Computed values

Sc2RuIn in #123, pressurized to 1 GPa by HSE06 => DOS within ~0.2 eV of EF 0.247 states/eV per atom, mean magnitude of the group velocity on the Fermi surface 7.346 10⁵ m/s
Ti4AuAsC2 in #187, using the Ti4AuAsN2 cell parameters by r2SCAN+rVV10 => DOS within ~0.2 eV of EF 0.652 states/eV per atom
Hf2Mn3Fe in R-3m by vdW-DF-cx => DOS within ~0.2 eV of EF 0.983 states/eV per atom, electron spin polarization in an energy window around EF 3.45 %, max. atomic spin moment ms 1.401 μB
Y2ZrZn in #99 by vdW-DF3-opt2 => DOS within ~0.2 eV of EF 1.286 states/eV per atom, mean magnitude of the group velocity on the Fermi surface 2.251 10⁵ m/s
RuCuAl2 in #8 by optB86b-vdW => DOS within ~0.2 eV of EF 0.183 states/eV per atom, mean magnitude of the group velocity on the Fermi surface 6.511 10⁵ m/s
V3HfCN3 in #107 by PBEsol => DOS within ~0.2 eV of EF 0.761 states/eV per atom, G_Hill 163.4 GPa, Young's modulus (Voigt–Reuss–Hill average) 415.8 GPa, stiffness matrix element C11 651.3 GPa, stiffness matrix element C12 129.5 GPa, stiffness matrix element C13 166.2 GPa
RhPtCuAl in #47 by PBEsol => DOS within ~0.2 eV of EF 0.408 states/eV per atom, mean magnitude of the group velocity on the Fermi surface 3.674 10⁵ m/s, G_Hill 76.72 GPa, Young's modulus (Voigt–Reuss–Hill average) 206.1 GPa, ν (Hill average) 0.343, longitudinal acoustic velocity (polycrystalline average) 5.122 km/s
Ti2InSi in P4/mmm by HSE06 => DOS within ~0.2 eV of EF 0.319 states/eV per atom
TiIn3 in I4/mmm by AM05 => DOS within ~0.2 eV of EF 0.525 states/eV per atom, mean magnitude of the group velocity on the Fermi surface 4.370 10⁵ m/s
SrLaO4 in #8 by WC (remark: doubtful: a missing or small moment may come from starting with too little spin, or none) => DOS within ~0.2 eV of EF 1.141 states/eV per atom
MoFeCoSi in #216 by LDA => DOS within ~0.2 eV of EF 1.027 states/eV per atom, mean magnitude of the group velocity on the Fermi surface 2.208 10⁵ m/s, electron spin polarization in an energy window around EF -2.68 %, max. atomic spin moment ms 1.151 μB
Zr2VRh in P4/mmm, on the lattice of Ta2VRh by r²SCAN => DOS within ~0.2 eV of EF 1.002 states/eV per atom, mean magnitude of the group velocity on the Fermi surface 3.596 10⁵ m/s
BaMgInSn2 in #119 by PBEsol+SOC => DOS within ~0.2 eV of EF 0.370 states/eV per atom
ScZrRuCu in F-43m by PBEsol => DOS within ~0.2 eV of EF 0.668 states/eV per atom, G_Hill 45.63 GPa, Young's modulus (Voigt–Reuss–Hill average) 124.0 GPa, stiffness matrix element C11 187.4 GPa, stiffness matrix element C12 125.0 GPa, stiffness matrix element C44 58.89 GPa
SnGe3 in #115, under biaxial strain of +1% in the (001) plane by PBEsol => DOS within ~0.2 eV of EF 0.067 states/eV per atom, strain energy per atom 1.465 meV/atom, half-trace of the in-plane stress tensor (compression negative) 0.946 GPa
hcp aluminum in #194, strained +3.6% in shear between [1-100] and [0001] by LDA => DOS within ~0.2 eV of EF 0.411 states/eV per atom, mean magnitude of the group velocity on the Fermi surface 14.61 10⁵ m/s, shear stress σs 0.661 GPa
Sc4ZrN4 in #87 by OFR2 => DOS within ~0.2 eV of EF 0.325 states/eV per atom
CaLaPdAg in #216 by r2SCAN-L => DOS within ~0.2 eV of EF 0.670 states/eV per atom, mean magnitude of the group velocity on the Fermi surface 5.031 10⁵ m/s
Hf2V3Co in #166, [11-20] axis strained by +2%, remaining dimensions unchanged by PBEsol => DOS within ~0.2 eV of EF 0.816 states/eV per atom, strain energy per atom 4.564 meV/atom, uniaxial stress (+ tensile, − compressive) 4.826 GPa
AuCd5 in #189 by HISS => DOS within ~0.2 eV of EF 0.179 states/eV per atom
Ti2MoZn3 in P4/mmm by AM05 => DOS within ~0.2 eV of EF 0.842 states/eV per atom
TiW3 in Immm by PBEsol => DOS within ~0.2 eV of EF 0.724 states/eV per atom, mean magnitude of the group velocity on the Fermi surface 4.615 10⁵ m/s
ruthenium monoboride in #194 by optB88-vdW => DOS within ~0.2 eV of EF 0.803 states/eV per atom, mean magnitude of the group velocity on the Fermi surface 3.713 10⁵ m/s
Ti2MoPt in Fm-3m, on the lattice of Hf2MoPt by LAK => DOS within ~0.2 eV of EF 0.398 states/eV per atom, mean magnitude of the group velocity on the Fermi surface 2.606 10⁵ m/s
Zr3NbN2 in #38 by WC => DOS within ~0.2 eV of EF 0.436 states/eV per atom
Ir3In2Al in #123, under biaxial strain of +1.2% in the (001) plane by TM => DOS within ~0.2 eV of EF 0.321 states/eV per atom, strain energy per atom 3.448 meV/atom, half-trace of the in-plane stress tensor (compression negative) 3.107 GPa
YSi2 in P6/mmm, +3.6% uniaxial strain along [1-100] by LDA => DOS within ~0.2 eV of EF 0.486 states/eV per atom, mean magnitude of the group velocity on the Fermi surface 7.166 10⁵ m/s, uniaxial stress (+ tensile, − compressive) -1.268 GPa
AgY2ScC in #123 by r²SCAN => DOS within ~0.2 eV of EF 1.008 states/eV per atom
LaSiAl in #194 by PBEsol (remark: doubtful) => DOS within ~0.2 eV of EF 0.262 states/eV per atom, ωp ∥ c 2.069 eV; vs measured: LaSiAl (I41md): plasma energy 1.49 eV (single crystal, 295 K, infrared reflectivity)
NiGaSn in F-43m by r²SCAN => DOS within ~0.2 eV of EF 0.319 states/eV per atom, mean magnitude of the group velocity on the Fermi surface 10.28 10⁵ m/s, intraband plasma frequency ωp (isotropic average) 7.343 eV, bulk resistivity × MFP, directional mean 9.882 10⁻¹⁶ Ω m²
InTeS in #63, pressurized to 4.5 GPa by r²SCAN => DOS within ~0.2 eV of EF 0.192 states/eV per atom
YNbN2 in #194 by TPSS => DOS within ~0.2 eV of EF 0.015 states/eV per atom